Simulation summary

a (112̄0)-oriented HfSiC₂ surface [P3m1, trigonal] (6.7 Å film) was studied in GGA-PBE, where its ionization energy equals 3.8 eV.

Within GGA-PBE, a sheet of α-GeSe [Pnma] (3 layers) is found to have an ionization energy of 4.5 eV. Experiment gives GeSe (orthorhombic layered, Pnma) an ionisation energy of 5.48 eV (XPS).

Within r2SCAN+rVV10, a sheet of SnGe3S2Se2 [Pm] (1 layer) (remark: doubtful) is found to have an ionization energy of 5.0 eV.

Within GGA-PBE, an isolated sheet of WSSe [R3m, rhombohedral] (3 layers) (remark: doubtful) is found to have an ionization energy of 3.7 eV.

Within revPBE+D3(BJ), the (100) surface of CeO2 [I41/amd] (6.4 Å film) is found to have an ionization energy of 4.9 eV. Measurements on CeO2 (Fm-3m) find an ionisation energy of 7.6 eV (film, (100) face, photoelectron spectroscopy).

a (112̄0)-oriented GaAl₂PAs₂ surface [P3m1, trigonal] (4.0 Å film) was studied in HSE06@PBE, where its ionization energy equals 6.0 eV.

Within rVV10, an isolated sheet of Ge₂SSe [P2₁/m, monoclinic] (4 layers) is found to have an ionization energy of 4.9 eV. Experiment gives Ge2SSe (alloy, Pnma) an ionisation energy of 5.6 eV (XPS).

The (100) surface of ZrTiO4 [I-4m2] (9.7 Å film) was studied in GGA-PBEsol, where its ionization energy equals 6.4 eV.